First-principles data

Crystal	Space group	Functional	Average volume per atom [A^3/atom]	experimental value
Y5Ni8Cu4	Imm2	DFT-r2SCAN	16	-
AlSi12C12NH	P3m1	r²SCAN+rVV10	10	-
Fe2Al5 intermetallic	P6_3/mmc, #194	DFT-r2SCAN	14	-
CuBe3Zn2 intermetallic	R-3m, #166	DFT-r2SCAN	10	-
bismuth tungstate	P321, #150	DFT-r2SCAN	14	Bi2WO6 (Pca21): volume 13.53 Å³/atom (296 K, diffraction)
LaInPb5 intermetallic	Cm, #8	DFT-r2SCAN	30	-
titanium niobium carbide (Ti3NbC4)	I4/mmm, #139	DFT-r2SCAN	10	-
cesium zirconium nitride (CsZr4N5)	P6_3/mmc, #194	r²SCAN+rVV10	14	-
C2 Ca1 O6 Zn1	P-4n2, #118	PBE0	12	-
sodium niobate	Pcca, #54	DFT-r2SCAN	14	NaNbO3 (Pbcm): volume 11.92 Å³/atom (diffraction)
1T-HfS2	P-3m1	r²SCAN+rVV10	22	-
Ge1 S10 Sc2 Zr3	C2/m, #12	DFT-r2SCAN	23	-